Au₄Mn₂Ni₃ in C2/m / PET-OMat-S (machine-learned potential) (remark: without LO-TO splitting) / top zone-centre optical mode: 217 cm⁻¹
FeGaMn₂N in P4/mmm / HSE06 / calculated bandgap energy: 0.00 eV
AgCo₃Cu₂Sb₆ in R3̄, cell parameters taken from Co₃AgPd₂Sb₆ / PBEsol / density of states within about 0.4 eV of the Fermi energy: 0.626 states/eV per atom
Al₂O₄Zn spinel, uniaxial strain ε = -0.5% along [110] / LAK (remark: doubtful) / hole effective mass (harmonic mean over directions): 0.957 mₑ
Cs₃FPo in Pm3̄m / PBEsol / conduction-band effective mass: 0.19 mₑ
AsBeCaH in P3m1, cell parameters taken from CaBePH / PBEsol / conduction-band effective mass: 0.65 mₑ
Cu₈Ti₃ in C2/m / SevenNet-0 (machine-learned potential) (remark: without LO-TO splitting) / top zone-centre optical mode: 247 cm⁻¹
ordered ReS₀.₅Se₀.₅Te in P3m1 / TASK / density of states within about 0.2 eV of the Fermi energy: 0.848 states/eV per atom
B2 AlRu / HISS / calculated bandgap energy: 0.00 eV [lab value: band gap = 0 eV (metallic, no gap)]
Co₂NiRhW₂ in C2, +1.6% (001) biaxial strain / PET-OMAD-S (machine-learned potential) / volume per atom: 12.8 A^3/atom
Cl₄Cu₂Mg in Aem2 / BEEF-vdW (remark: doubtful: this method may have relaxed the cell to another structure than the given one) / ΔEf: -1.12 eV atom⁻¹
C₂Hf₂TiW₃ in P3m1 / mBEEF / density of states within about 0.2 eV of the Fermi energy: 0.893 states/eV per atom